Calculated properties

We ran PBEsol on orthorhombic ordered AgGaSe0.5Te1.5 (Fmm2) and found that its average volume per atom is 24 Å³/atom.
We ran PET-OMat-S+D3(BJ) (machine-learned potential) on wurtzite indium phosphide (P6_3mc) and found that its average volume per atom is 26 Å³/atom. In the lab, InP (F-43m) shows a volume of 25.41 Å³/atom (diffraction).
When orthorhombic ordered Cd0.5Zn0.5S0.5Se0.5 (Pmm2) is calculated with PBEsol, the average volume per atom is 23 Å³/atom.
We ran vdW-DF on Li2Zn2GaSb (R3m) and found that its average volume per atom is 21 Å³/atom.
We ran MACE-MPA-0 (machine-learned potential) on orthorhombic AgFeF4 (Cmmm) and found that its average volume per atom is 15 Å³/atom.
We ran PET-OMat-S (machine-learned potential) on monoclinic FeAu2Cu (C2/m) (pressure: 3 GPa) and found that its average volume per atom is 15 Å³/atom.
We ran PET-MAD-S 1.6 (machine-learned potential) on monoclinic ordered Ga0.5Al0.5As0.5P0.5 (Pm) (-1.5% strain applied along the [010] axis) and found that its average volume per atom is 21 Å³/atom.
We ran SevenNet-l3i5 (machine-learned potential) on IrNiGe (P63/mmc) and found that its average volume per atom is 13 Å³/atom.